Simulation summary

mBEEF run on V-Ru-Co-In compound VRuCoIn (#99) finished: net moment = 0.30 μB per atom
WC run on PbCr2O5 (P21/m) (remark: not the ground state) finished: net moment = 0.00 μB per atom
LDA run on rubidium copper aluminum fluoride (RbCuAlF6) (#149) finished: net moment = 0.11 μB per atom
r2SCAN run on CsCl-type CoSi, uniaxial [111] strain of +0.5% finished: net moment = 0.46 μB per atom
PBEsol run on MnAl2Pb (P63/mmc) (remark: doubtful) finished: net moment = 0.05 μB per atom
PBEsol run on Co-Pt compound CoPt (#51), at p = 20 GPa finished: net moment = 1.12 μB per atom [experimental value: CoPt (tetragonal, P4/mmm) at ambient pressure: saturation moment per atom 1.18 μB]
r2SCAN run on Heusler Mn2VAl (#225) (remark: doubtful) finished: net moment = 1.03 μB per atom [experimental value: net moment 0.485 μB/atom (at 5 K, by magnetisation measurements)]
mBEEF run on Pd-Co compound Pd3Co (#194), under biaxial strain of +1.5% in the (0001) plane, other dimensions fixed finished: net moment = 0.79 μB per atom [experimental value: unstrained Pd3Co (phase not stated): saturation moment per atom 0.84 μB]